First-principles data

r2SCAN predicts that triclinic Ba₃O₇Te₂ (#2) has a magnetization M of 0.0 Bohr magnetons per atom. r2SCAN predicts that Ir19Al16Si26 (I4/mmm) has a ΔEf of -0.6 eV per atom. r2SCAN predicts that tetragonal B₂Gd₃N₃Ni₂ (#139) (remark: the magnetic order is undecided) has a magnetization M of 0.7 Bohr magnetons per atom. HSE06 predicts that rhombohedral Si₃C₃H (#166) has a theoretical electronic band gap of 2.0 eV. r²SCAN+rVV10 gives rhombohedral Al₁₂Ga₃MoPSb₁₅ (#160) a ΔEf of -0.2 eV per atom. r²SCAN+rVV10 predicts that trigonal Cr₈GaTe₁₆ (#156) has an average volume per atom of 26 Å3/atom. the study of doping limits (r²SCAN+rVV10, against HSE06's band edges) gives MgZnGa2Al2Te2Se6 (Cmm2) an n-type doping limit below the conduction band minimum of 0.66 eV, a p-type doping limit above the VBM of 0.17 eV and a lower of the n-type and p-type doping limits of 0.17 eV. r²SCAN+U gives monoclinic Co₃La₄O₁₂W (#14) a ΔEf of -2.8 eV per atom. r2SCAN gives monoclinic Co₂Sn₃ (#15) an average vacancy-set energy of 1.33 eV. r²SCAN+rVV10 gives tetragonal HgInTe₄Tl (#82) an elastic shear modulus of 14 GPa and a Young modulus of 36 GPa. r2SCAN gives tetragonal GaSc₂Si₂ (#127) a ΔEf of -0.7 eV per atom. r2SCAN predicts that spinel CdLu₂S₄ has a theoretical smallest direct band-gap energy Eg,dir of 1.57 eV. Experimentally, it has a band gap of 2.5 eV (powder, 300 K, optical). r²SCAN+U predicts that monoclinic AlF₄₀Ni₈Y₇ (#3) has an average volume per atom of 14 Å3/atom. the study of adsorption in HSE06 (starting from r²SCAN+rVV10's structures) gives the (101) facet of orthorhombic PrS₃Sc (#62) a CO adsorption energy (HSE06) of -0.36 eV. HSE06 predicts that monoclinic AgO₃Sb (#12) has a theoretical electronic band gap of 1.7 eV. When AgO3Sb (phase not stated) is measured, the band gap is 2.3 eV. r2SCAN predicts that MoSi2CN3 (Pnma) has a ρ_calc of 4.58 g/cc, an energy above the convex hull of competing phases of 314 meV atom⁻¹, an energy of cohesion of 5.92 eV per atom and a Fermi-level density of states of 0.28 per eV per atom. r²SCAN+U predicts that the (011) surface of Sc2VO5 (P1) has a H adsorption energy at an anion site of -0.88 eV. RPBE gives the (011) facet of orthorhombic MoO₂ (#62) a RPBE-calculated hydrogen adsorption energy ΔE_H* of -0.29 eV. r²SCAN+rVV10 gives wurtzite ClCu a ΔEf of -0.6 eV per atom. Measurements on ClCu (zincblende, F-43m) find a formation enthalpy of -134.7 kJ/mol (298 K). r2SCAN predicts that tetragonal Ba₂N₅Sb₂Zr₁₀ (#119) has a ΔEf of -1.3 eV per atom. learned potential, on a structure that it relaxed and DFT didn't gives the (100) facet of tetragonal FeGaRh₂ (#139) a MLIP adsorption energy of O (MLIP-relaxed structure, no DFT relaxation) of 0.36 eV. r²SCAN+rVV10 gives SrBi2Se4 (Pnma) a magnetization M of 0.0 Bohr magnetons per atom. r2SCAN gives YZr12C8O8 (R-3m) a ρ_calc of 5.75 g/cc, an energy above the convex hull of competing phases of 102 meV atom⁻¹, an energy of cohesion of 7.48 eV per atom and a Fermi-level density of states of 0.12 per eV per atom. r2SCAN predicts that rhombohedral Fe₃NbNiSc (#160) has a magnetization M of 0.0 Bohr magnetons per atom. r2SCAN gives monoclinic Na₂O₉Ti₄ (#11) a ΔEf of -3.1 eV per atom. r²SCANh predicts that tetragonal O₄Pb₂Sn (#135) has a ΔEf of -1.5 eV per atom. r2SCAN gives orthorhombic AsCo₃Ge₂ (#62) a magnetization M of 0.1 Bohr magnetons per atom. r2SCAN gives the (001) facet of tetragonal Bi₁₇CaIrMg₁₈Na₁₇ (#99) a molecular CH₄ adsorption energy (DFT, r2SCAN) of -0.09 eV. r2SCAN gives trigonal AlCsCu₅Ge₂Ni (#156) a K0 of 70 GPa. r2SCAN gives stannite Cu₂HgSnTe₄ a magnetization M of 0.0 Bohr magnetons per atom. r2SCAN gives tetragonal BaRu₄Sc₄ (#139) a magnetization M of 0.0 Bohr magnetons per atom. a learned potential, on slabs that it relaxed and DFT didn't gives trigonal Cs₂GeSc₆Te₈ (#162) an area-weighted surface energy of the Wulff shape (MLIP-relaxed slabs, no DFT relaxation) of 0.40 J/m2, a relative area of the predominant {hkl} family on the equilibrium crystal shape (ECS), from MLIP-optimized slabs without DFT reoptimization of 50 %, an equilibrium crystal shape (ECS) flatness (slabs relaxed by ML potential, not DFT) of 1.61, an elongation of the equilibrium crystal shape from slabs relaxed with a machine-learned potential rather than DFT of 1 and a Wulff shape sphericity (MLIP-relaxed slabs, no DFT relaxation) of 0.86.